1. monoclinic TiSn₃S₆Se₂ (space group Cm), -2.4% (001) biaxial strain: DFT (PBEsol) theoretical bandgap 0.00 eV
2. orthorhombic VSi (space group Amm2): DFT (PBE) density of states N(E) averaged over approximately E_F ± 0.2 eV 0.564 states/eV per atom, ⟨v_F⟩ 4.335 10⁵ m/s
3. tetragonal ordered Ga₀.₂₅Al₀.₇₅N (space group P-4m2), -1.2% (110) biaxial strain: CHGNet 0.3.0 (machine-learned potential) strain energy 1.607 meV/atom, average in-plane stress (tensile positive) -1.974 GPa
4. Ag3AsSe3 (space group R3c): DFT (PBEsol) harmonic mean of the directional hole effective masses 0.343 m0
5. monoclinic silica (space group C2/c), -0.75% (001) biaxial strain: DFT (PBEsol) average volume per atom 12.8 Å^3/atom; vs experimental value: unstrained SiO2 (C2/c): volume 17.22 Å³/atom (diffraction)
6. rhombohedral Sn₂ZrTiO₆ (space group R3m): DFT (PBEsol) average volume per atom 13.3 Å^3/atom
7. orthorhombic ordered MnSe₀.₇₅Te₀.₂₅ (space group Pmm2): optB88-vdW+U harmonic mean of the directional hole effective masses 0.275 m0, largest local magnetic moment (spin contribution) 4.431 μB
8. tetragonal Ba₂ZrHfO₆ (space group P4/mmm): DFT (r2SCAN) (remark: doubtful) harmonic mean of the directional hole effective masses 1.232 m0
9. trigonal sulfur (space group P3₂21): hybrid DFT (HSE06) theoretical bandgap 2.81 eV; vs experimental value: S (Fddd): band gap 2.65 eV (direct)
10. orthorhombic lead metastannate (space group Amm2): hybrid DFT (HSE06) theoretical smallest direct gap 3.315 eV; vs experimental value: PbSnO3 (Fd-3m): band gap 2.8 eV (powder, UV-vis diffuse reflectance)
11. monoclinic lithium sulfate: PBE+D3(BJ) theoretical bandgap 6.13 eV
12. cubic tantalum dioxide (space group Fm-3m), under 6 GPa pressure: WC density of states N(E) averaged over approximately E_F ± 0.2 eV 1.333 states/eV per atom, ⟨v_F⟩ 1.949 10⁵ m/s
13. cubic MnCoNiGe (space group F-43m): SevenNet-l3i5 (machine-learned potential) (remark: without LO-TO splitting) highest-frequency Γ mode without LO–TO splitting 206 cm⁻¹
14. A15 Ti₃Pt, uniaxial strain ε = +3% along [111]: DFT (PBE) average volume per atom 16.2 Å^3/atom; vs experimental value: unstrained Ti3Pt (Pm-3n): volume 15.91 Å³/atom (diffraction)
15. tetragonal BaAl₂ZrO₆ (space group P4/mmm): MACE-MPA-0 (machine-learned potential) lowest zone-center optical phonon frequency (negative if imaginary) -215.3 cm⁻¹
16. L12 TiPd₃ (space group Pm-3m): PET-OMat-S (machine-learned potential) (remark: without LO-TO splitting) highest-frequency Γ mode without LO–TO splitting 205 cm⁻¹
17. trigonal YLuO₃ (space group P3m1), -3% (0001) biaxial strain: LAK theoretical bandgap 5.00 eV
18. Hg6SeSTe4 (space group C222): PBE+D3(BJ) average volume per atom 32.6 Å^3/atom
19. ZnO (space group P42/mnm), +3% biaxial strain in the (001) plane: revPBE+D3(BJ) lowest zone-center optical phonon frequency (negative if imaginary) 48.82 cm⁻¹
20. In5P2As3 (space group R3m): DFT (r2SCAN) average volume per atom 27.4 Å^3/atom
21. rhombohedral AlIn₂GaS₆ (space group R3): DFT (PBEsol) ρ_calc 4.404 g cm⁻³, average nearest-neighbor distance 2.418 Å, lattice parameter along the a axis 6.328 Å, lattice parameter c 16.92 Å, mean distance d_avg of the 4 nearest atoms from the S site 2.534 Å
22. orthorhombic Al₂AsPO₈ (space group P222), -0.8% (100) biaxial strain: optB88-vdW (remark: doubtful) harmonic mean of the directional hole effective masses 4.445 m0
23. hexagonal diplatinum silicide (space group P6₃/mmc), under 6 GPa pressure: PET-MAD-S 1.6 (machine-learned potential) (remark: doubtful: it relaxed to a cell whose proportions differ from the given one's by over 8%) average volume per atom 14.2 Å^3/atom; vs experimental value: Pt2Si (I4/mmm) at ambient pressure: volume 15.49 Å³/atom (diffraction)
24. monoclinic Sn₂GeSiO₈ (space group Pm), +1.5% (001) biaxial strain: GW (G0W0@PBE) theoretical bandgap 2.56 eV
25. orthorhombic TaW₃S₈ (space group Pmm2), under 4 GPa pressure: GFN1-xTB (tight binding) density of states N(E) averaged over approximately E_F ± 0.4 eV 0.281 states/eV per atom
26. GeZrN2 (space group R-3m): GW (G0W0@PBEsol) theoretical bandgap 0.42 eV
27. tetragonal CaSrTi₂O₆ (space group P4/mmm): SevenNet-0+D3(BJ) (machine-learned potential) average volume per atom 11.8 Å^3/atom
28. stannite-type CZTS, +1.5% [001] uniaxial strain, lateral dimensions fixed: DFT (PBE) strain energy 1.152 meV/atom, uniaxial stress (+ tensile, − compressive) 1.343 GPa
29. rhombohedral ErTaC₂ (space group R-3m): WC density of states N(E) averaged over approximately E_F ± 0.2 eV 3.414 states/eV per atom, ⟨v_F⟩ 0.514 10⁵ m/s, spin polarization near E_F -94.26 %, largest local magnetic moment (spin contribution) 2.732 μB
30. Bi₃SbSe₆, 2D slab: PBE0@PBE electron affinity 4.54 eV
31. tetragonal Cs₂AgBiSb₂ (space group P-4m2): DFT (PBEsol) average volume per atom 38.0 Å^3/atom
32. Sr3V2O8 (space group R-3m), +2.4% uniaxial strain along [0001], other dimensions held: DFT (PBEsol) average nearest-neighbor distance 1.898 Å, minimum first-shell distance around V 1.705 Å, longest V–neighbour distance in the first coordination sphere 1.719 Å